First-principles data

TaNbN2 (P-6m2), (11-20) surface, 7.4 Å film
functional: r²SCAN+SOC
electron work function: 4.03 eV

Ir3RuO8 (Cmmm), antimony at the iridium position (site 2 of 2), 1 out of 6
functional: SCAN
electronic density of states near the Fermi level (within about 0.4 eV): 0.410 states/eV per atom

r-BN (R3m), sheet, 4 layers
functional: optB86b-vdW
remark: doubtful
conduction band minimum below the vacuum level: 1.55 eV
measured: BN (cubic, F-43m): electron affinity -0.3 eV

Cd3Mg3S3Te2Se (P31m)
functional: DFT (PBE)
crystallographic density Dx: 4.063 g cm⁻³
mean NN distance: 2.559 Å
lattice constant a: 7.514 Å
lattice parameter c: 7.024 Å
average distance from Te to its 4 nearest neighbors: 2.785 Å
average distance from Se to its 4 nearest neighbors: 2.597 Å

Al2Ga3N5 (Cm)
functional: rev-vdW-DF2
calculated largest Eg near the Fermi energy: 2.556 eV
calculated energy gap between occupied and unoccupied states: 2.556 eV
measured: Al0.4Ga0.6N (alloy, wurtzite, P63mc): band gap 4.22 eV (film, 295 K, optical transmission)

MnCaSi (P4/nmm)
functional: DFT (PBEsol)
electronic density of states near the Fermi level (within about 0.4 eV): 0.747 states/eV per atom
spin polarization around the Fermi energy: -14.87 %
highest spin magnetic moment among all atomic sites: 1.935 μB
measured: ordered moment 2.84 μB (powder, for Mn, neutron diffraction)

In2TeSe (P1), arsenic at the selenium position (site 3 of 4), 1 out of 8
functional: PET-OMAD-S+D3(BJ) (machine-learned potential)
substitution energy: 1.01 eV

(0 1 0)-oriented IrRhO4 surface (Cmmm), film 12.9 angstroms in thickness
functional: DFT (PBE)
γ_surf: 1.11 J/m2

InGa4AlAs6 (P3m1), neutral As vacancy (site 1 of 6), 36-atom cell
functional: DFT (PBEsol)
average outward displacement of the defect's nearest neighbors: -0.293 Å
maximum displacement of a host atom from its unrelaxed position: 0.495 Å

(1 1 0)-oriented rhodium triantimonide surface (Im-3), film 9.8 angstroms in thickness
functional: DFT (LDA)
electron work function: 4.78 eV

(10-10)-oriented hexagonal close-packed nickel surface, film 8.5 angstroms in thickness
functional: DFT (PBEsol)
electronic density of states near the Fermi level (within about 0.2 eV): 1.808 states/eV per atom
spin polarization around the Fermi energy: -80.39 %
highest spin magnetic moment among all atomic sites: 0.678 μB

LuScGe2O7 (C2)
functional: DFT (r2SCAN)
effective mass of electrons: 0.46 m0